DFT results

1. 1:2 ordered perovskite barium magnesium niobate, -1.2% axial strain in the [0001] direction: PBEsol electron effective mass 0.70 electron masses
2. Ba2ZrTiO6 in P4/mmm: PET-MAD-S 1.6 (machine-learned potential) (remark: without LO-TO splitting) highest zone-center phonon 688 cm⁻¹
3. ordered Sn0.2Si0.8C in Imm2, No. 44: PET-OMAD-S (machine-learned potential) lowest optical phonon at the zone centre (negative if imaginary) 144.2 cm⁻¹
4. rock-salt lutetium monoselenide: PBE+D3(BJ) volume 22 Å³ per atom; vs observed: volume = 21.67 Å³/atom (diffraction)
5. rock-salt magnesium sulfide in Fm-3m, No. 225, [001], [110] shear strain component = +3.6%: r2SCAN hole mass (harmonic mean over directions) 0.533 m_e, energy relative to the unstrained cell 4.293 meV/atom, shear stress 2.172 GPa
6. titanium dioxide (anatase), at 4 GPa: PBE change in volume -2.243 %
7. Na2O6TiW in R3, No. 146: PBE density 5.327 g/cm³, mean distance to the nearest neighbour 1.975 Å, lattice constant a 5.455 Å, lattice constant c 13.56 Å, mean distance from the Na site to its 6 nearest neighbours 2.507 Å
8. platinum silicide (PtSi) in Pm-3m, No. 221: AM05 (remark: doubtful: it includes the strain energy of another functional's geometry) formation energy -0.3 eV per atom; vs observed: PtSi (Pnma): formation enthalpy = -120 kJ/mol (298.15 K)